Calculated properties

At the vdW-DF-C09 level, the (110) facet of zirconium nitride (Zr6N5) (space group C2/m) (13.9 Å film) shows a workfunction of 2.65 eV.

At the vdW-DF level, the (001) facet of yttrium tungsten nitride (YWN2) (space group Pnma) (15.6 Å film) (remark: doubtful) shows a workfunction of 4.11 eV.

At the MS0 level, a neutral yttrium vacancy defect (site 2 of 2) in Y-Au-Ga compound Y3Au7Ga4 (space group P-1) (28-atom cell, from the pure elements) (remark: doubtful: it includes the strain energy of another functional's geometry) shows a formation enthalpy of 3.88 eV.

According to DFT-r2SCAN, an arsenic-on-vanadium substitution in trirutile WV2O6 (1 in 8) has a DOS near E_F (about ±0.4 eV) of 0.279 states/eV per atom, a spin polarization near the Fermi level of 98.92 %, a cell spin magnetic moment of 14 μ_B and a highest spin magnetic moment among all atomic sites of 1.686 μ_B.

According to DFT-r2SCAN, the Nb-Au-Al compound NbAuAl (space group P-6m2) has an a-axis lattice constant of 4.386 Å and a unit-cell parameter c of 3.037 Å.

At the DFT-PBEsol level, a freestanding sheet of AcFBrI (remark: doubtful) shows an electron affinity (EA) of 3.06 eV.

According to EAM (force field), the Ta-Mo-Pd compound Ta2MoPd (space group P4/mmm) (remark: without LO-TO splitting) has a highest phonon wavenumber at q = 0 (without LO–TO splitting) of 176 1/cm.

At the HISS level, a (100)-oriented YHOSe surface (space group P21/m) (10.3 Å film) shows an electron affinity (EA) of 2.45 eV.

According to DFT-PBEsol, a neutral Na vacancy (site 2 of 2) in Na2CdSnCl6 (space group R3) (40-atom cell, from the pure elements) has a formation enthalpy of 3.55 eV.

According to SevenNet-0 (machine-learned potential), La3Ti2N6 (space group I4/mmm) (remark: without LO-TO splitting) has a highest phonon wavenumber at q = 0 (without LO–TO splitting) of 732 1/cm.

At the DFT-HSE06 level, BaPtGa3 (space group I4mm) shows a calculated band gap E_g of 0.00 eV.

At the DFT (LDA) level, berndtite (stannic sulfide) (space group P-3m1) shows a hole effective mass m_h* harmonically averaged over directions of 1.069 mₑ.

According to MACE-MPA-0 (machine-learned potential), a neutral zirconium-on-titanium antisite defect in zirconium titanium oxide (ZrTi2O6) (space group C2) (36-atom cell, from the pure elements) has a formation enthalpy of -0.05 eV.

According to DFT-HSE06, a germanium-on-antimony substitution in palladium nickel antimonide (PdNiSb) (space group F-43m) (1 in 8) (remark: doubtful: it includes the strain energy of another functional's geometry) has an energy of substitution of 0.64 eV.

According to optB86b-vdW, InGaB2N4 (space group I-42m) has a calculated width of the largest electronic gap close to E_F of 2.025 eV and a calculated electronic gap between occupied and empty levels of 2.025 eV.

At the vdW-DF3-opt1 level, the (100) facet of barium nickel zinc arsenide (BaNiZnAs2) (space group I-4m2) (6.1 Å film) shows a workfunction of 3.89 eV.

At the DFT-r2SCAN level, a neutral titanium vacancy defect in Ti-Ru-Al compound TiRu4Al3 (space group I4/mmm) (32-atom cell) shows a DOS near E_F (about ±0.4 eV) of 0.813 states/eV per atom.

At the DFT-r2SCAN level, a neutral phosphorus vacancy defect (site 4 of 4) in InAl4P4Sb (space group R3m) (40-atom cell) shows an average outward breathing displacement of the defect's nearest neighbours of -0.365 Å and a maximum host-atom displacement of 1.288 Å.

At the DFT (LDA) level, a neutral tellurium vacancy defect in CoGeTe (space group Pbca) (24-atom cell, from the pure elements) (remark: doubtful: it includes the strain energy of another functional's geometry) shows a formation enthalpy of 3.06 eV.

At the r2SCAN+SOC level, a zinc-on-copper substitution (5-fold site) in lanthanum copper tin antimonide (LaCu2SnSb) (space group Cmme) (1 in 12) shows a DOS near E_F (about ±0.4 eV) of 0.228 states/eV per atom.

At the DFT-r2SCAN level, a neutral Ba vacancy (next to 13 Ba and 1 Mg) in Ba8Mg (space group I4/mmm) (27-atom cell) shows a DOS near E_F (about ±0.4 eV) of 1.467 states/eV per atom.

According to HISS, the (110) facet of Sc-Ag-Zn compound Sc5Ag4Zn (space group P4/mmm) (7.2 Å film) has a DOS near E_F (about ±0.2 eV) of 0.702 states/eV per atom.

When CdS (P63mc) is measured, the electron affinity is 4.8 eV (single crystal, photoemission). At the DFT (LDA) level, the (11-20) facet of cadmium monosulfide (CdS) (space group R3m) (10.3 Å film) shows an electron affinity (EA) of 4.61 eV.

According to DFT-HSE06, the (110) facet of ruthenium cobalt nickel silicide (Ru2Co2NiSi10) (space group C2/m) (9.1 Å film) has a workfunction of 4.91 eV.